Simulation summary

Ca2Cu3Zn [R-3m] by SevenNet-0 (machine-learned potential) -> ΔE_f -0.2 eV per atom
Cr-Rh-Pt-Pd compound CrRhPtPd [P4mm], +1.5% biaxial strain in the (100) plane by DFT (PBEsol) -> volume 14 Å³/atom
Y-Hf compound Y4Hf3 [I4/mmm], +1% biaxial strain in the (001) plane by r2SCAN meta-GGA -> length of lattice vector a 3.317 angstrom, unit cell dimension c 35.64 angstrom, volumetric mass density 7.546 g/cm^3, mean NN distance 3.254 angstrom, distance from hafnium to the closest atom in its first coordination shell 3.095 angstrom, maximum distance from Hf to its first-shell neighbors 3.449 angstrom
strontium silver arsenide SrAgAs [P6_3/mmc] by DFT (PBEsol) -> calculated band-gap energy 0.0 eV
copper zinc tin sulfide Cu2ZnSnS4 [I-4], +1.6% biaxial strain in the (110) plane by BEEF-vdW -> strain energy per atom 3.703 meV per atom, mean in-plane stress (negative in compression) 1.834 GPa
Mn-Fe-Pd compound Mn3FePd4 [P2/m], +0.5% biaxial strain in the (001) plane by DFT (PBEsol) -> total magnetic moment per atom 2.0 Bohr magnetons per atom
Ca-Pt-Al compound CaPtAl2 [Cmcm] by PET-OMat-S (machine-learned potential) -> wavenumber of the lowest-lying optical phonon at the Brillouin zone centre (negative if imaginary) 84.89 cm^-1
C8H10N2O6 [P1], +2.4% uniaxial strain along [100], other dimensions held by rVV10 -> calculated band-gap energy 2.7 eV
Ca2MgAuN [P4/mmm], on the lattice of Ca2MgZnN by optB86b-vdW -> calculated band-gap energy 0.0 eV
V-Pd-Pt compound V6PdPt [Pm-3] by DFT (PBEsol) -> wavenumber of the lowest-lying optical phonon at the Brillouin zone centre (negative if imaginary) 95.20 cm^-1
D019 Fe3Ge [P6_3/mmc], spins parallel by DFT (PBEsol) -> total magnetic moment per atom 1.5 Bohr magnetons per atom; vs lab value: Fe3Ge (P63/mmc): net moment = 1.64 μB/atom (give or take 0.09, at 5 K, by vibrating-sample magnetometry, on a polycrystal)
hcp Ar, at 1 GPa by r2SCAN+rVV10 -> volume 30 Å³/atom
barium sulfide BaS [Pm-3m], at 1.5 GPa by HLE17 -> CBM effective mass 0.46 m_e
YCuSTe [P2_1/c], +0.75% shear strain between [010] and [100] by HSE06 hybrid DFT -> calculated min. direct gap 1.181 eV, m_h* (harmonic average over directions) 0.435 m_e, strain energy per atom 0.138 meV per atom, shear stress τ 0.267 GPa
CH3F2NOS [P-1], +2% biaxial strain in the (100) plane by MACE-MPA-0+D3(BJ) (machine-learned potential) (remark: doubtful: it relaxed to a cell whose proportions differ from the given one's by over 8%) -> volume 13 Å³/atom
LiSb3O8 [C2/m] by mBEEF (remark: doubtful: it relaxed to a cell whose proportions differ from the given one's by over 8%) -> CBM effective mass 0.44 m_e
Lu3ScGe4 [Cm], -2% biaxial strain in the (010) plane by rev-vdW-DF2 (remark: doubtful: the average over energy may be far from the value at the Fermi level itself, and can even change the other way) -> N(E) within ~0.2 eV of E_F 0.473 states/eV per atom
ordered Al0.75Ga0.25O [C2], +2% biaxial strain in the (001) plane, other dimensions held by HSE06 hybrid DFT -> absorption edge at α = 10 μm⁻¹ 3.805 eV, optical reflectivity at a wavelength of 589 nm 11.04 %, index of refraction at 589 nm 1.995, absorption index k at 589 nm 0.000, index of refraction at 193 nm 1.795, absorption index k at 193 nm 0.637
sodium silver gold telluride Na2AgAuTe2 [Amm2] by DFT (PBEsol) -> volume 26 Å³/atom
In3Ga3Sb2As4 [P3m1] by vdW-DF2 -> shear modulus (VRH average) 19.60 GPa, VRH Young's modulus 49.61 GPa, C11 60.10 GPa, C12 24.42 GPa, C13 16.91 GPa, C33 81.44 GPa
Ti-Re-Al compound Ti3Re8Al [P3m1], +1.5% biaxial strain in the (0001) plane by r2SCAN meta-GGA -> length of lattice vector a 5.225 angstrom, unit cell dimension c 8.255 angstrom, volumetric mass density 14.12 g/cm^3, mean NN distance 2.667 angstrom, distance from aluminum to the closest atom in its first coordination shell 2.969 angstrom, maximum distance from Al to its first-shell neighbors 3.186 angstrom
strontium nickel palladium telluride Sr2NiPdTe4 [C2/m] by r2SCAN meta-GGA -> avg. NN distance at the Te site (2 neighbors) 2.602 angstrom
iron silicide Fe2Si [P-3m1], +1% biaxial strain in the (0001) plane, other dimensions held by MS1 (remark: doubtful) -> total magnetic moment per atom 0.7 Bohr magnetons per atom
magnesium cadmium zinc sulfide MgCd3Zn2S6 [P3m1], on the lattice of MgCd3Zn2Se6 by DSH -> calculated band-gap energy 2.6 eV
MnFe2Al3 [P4/mmm] by DFT (PBEsol) -> total magnetic moment per atom 0.5 Bohr magnetons per atom
Sc3Au2Zn2Sn2 [Cm] by HSE06 hybrid DFT -> calculated band-gap energy 0.0 eV
thortveitite-type In2Si2O7 by HSE06 hybrid DFT -> calculated min. direct gap 4.811 eV
MoTi3NiSi7 [Pmm2] by r2SCAN meta-GGA -> N(E) within ~0.4 eV of E_F 0.518 states/eV per atom
wurtzite MgTe [P6_3mc] by DFT (PBEsol) -> volume 33 Å³/atom; vs lab value: volume = 33.00 Å³/atom (diffraction)
CuO [P4/nmm] by DFT-LDA (remark: doubtful: it includes the strain energy of another functional's geometry) -> ΔE_f -0.6 eV per atom; vs lab value: CuO (C2/c): formation enthalpy = -157 kJ/mol (298 K)
ordered Sc2In0.5Ga0.5C [R-3m] by PET-MAD-S 1.6 (machine-learned potential) -> ΔE_f -0.7 eV per atom
Pt-In compound Pt2In [P6_3/mmc], +1% biaxial strain in the (0001) plane by HSE06 hybrid DFT -> calculated band-gap energy 0.0 eV